Simulation summary

monoclinic Ba₇Si₂₁N₃₂ in Pm, #6
functional: DFT-HSE06
theoretical band gap: 2.75 eV

tetragonal ZrPd₃ in I4/mmm, #139
functional: DFT-r2SCAN
formation energy: -0.79 eV/atom
experiment: ZrPd3 (P63/mmc): formation enthalpy = -338 kJ/mol

orthorhombic AgAlTeS in I2₁2₁2₁, #24
functional: G0W0 with spin-orbit coupling
theoretical band gap: 2.20 eV

orthorhombic TaB in Pnma, #62, (1 0 2) surface plane
functional: DFT-r2SCAN
work function: 4.34 eV
experiment: TaB (Cmcm): work function = 2.9 eV

Ti3Sn2N2 in R-3m
functional: DFT-PBEsol
density: 6.85 g/cm³
energy above competing phases: 92 meV/atom
states at Fermi level: 0.70 per eV per atom

monoclinic Hf₂Zr₂TiC₃N₂ in Cm, #8
functional: DFT-r2SCAN
theoretical band gap: 0.00 eV

cubic NaPb₈Sn₁₈Te₂₇ in Fm3̄m, #225, Hᵢ
functional: DFT-r2SCAN
binding energy of one added H atom: -0.64 eV
volume that one added H atom takes up: 52.4 Å³
change of the cell's net moment with one H atom added: 0.00 μB

Co2NbGa in Fm-3m, (110) surface
functional: DFT-r2SCAN
surface energy: 2.48 J/m2